Calculated properties

TiMgGa (P63/mmc); DFT (PBEsol); density of states within about 0.4 eV of the Fermi level: 0.676 states/eV per atom; shear modulus (Hill average): 61.27 GPa; Young's modulus (Hill average): 150.1 GPa; elastic constant C11: 162.5 GPa; elastic constant C12: 75.23 GPa; elastic constant C13: 37.50 GPa
Pu1 Sn2 (P6/mmm, #191); DFT (PBEsol); density of states within about 0.4 eV of the Fermi level: 2.129 states/eV per atom; spin polarisation near the Fermi level: 70.33 %; largest spin moment on one atom: 5.484 μB
ordered MnRhCoAl₀.₅Ga₀.₅ (P4̄m2, #115), superlattice period 2 + 2; r2SCAN meta-GGA; density of states within about 0.4 eV of the Fermi level: 0.670 states/eV per atom; spin polarisation near the Fermi level: 6.32 %; largest spin moment on one atom: 3.496 μB; orbital moment of the most magnetic element: 0.022 μB
HfSnTe4 (P3m1), 1 + 1 superlattice; SOGGA; density of states within about 0.4 eV of the Fermi level: 0.427 states/eV per atom
Mn2 Ta4 V1 W1 (P4/mmm, #123), superlattice period 1 + 1; mBEEF; density of states within about 0.4 eV of the Fermi level: 0.718 states/eV per atom
Ca2 Cd1 Pt2 (Immm, #71); DFT (PBEsol); density of states within about 0.4 eV of the Fermi level: 0.404 states/eV per atom
Nd1 Pt2 Si2 (I4/mmm, #139); PBEsol+SOC; density of states within about 0.4 eV of the Fermi level: 1.675 states/eV per atom; largest spin moment on one atom: 2.959 μB; largest orbital moment on one atom, in size: 2.190 μB
Cu1 Pd1 Se4 (P2/m, #10); DFT (PBEsol); density of states within about 0.4 eV of the Fermi level: 0.460 states/eV per atom; shear modulus (Hill average): 28.77 GPa; Young's modulus (Hill average): 72.05 GPa; highest zone-centre vibration of the computed cell: 245.3 cm⁻¹; Poisson's ratio (Hill average): 0.252; longitudinal speed of sound in a polycrystal: 3.509 km/s
As1 Bi1 Sc2 (R3̄m, #166); r2SCAN+rVV10; density of states within about 0.4 eV of the Fermi level: 0.223 states/eV per atom
Al1 Cd1 Fe6 (Pm3̄, #200), superlattice period 1 + 1; DFT-LDA; density of states within about 0.4 eV of the Fermi level: 0.835 states/eV per atom; spin polarisation near the Fermi level: -6.10 %; largest spin moment on one atom: 2.134 μB
Ca1 H2 Li4 P2 Pb1 (Amm2, #38), superlattice period 1 + 1; r2SCAN meta-GGA; density of states within about 0.4 eV of the Fermi level: 0.066 states/eV per atom
B19 TiAu (Pmma, #51); r2SCAN meta-GGA; density of states within about 0.4 eV of the Fermi level: 0.745 states/eV per atom; spin polarisation near the Fermi level: 19.90 %; largest spin moment on one atom: 0.991 μB [experiment: ordered moment 0.15 μB (for Ti, at 2 K, by neutron diffraction, on a polycrystal)]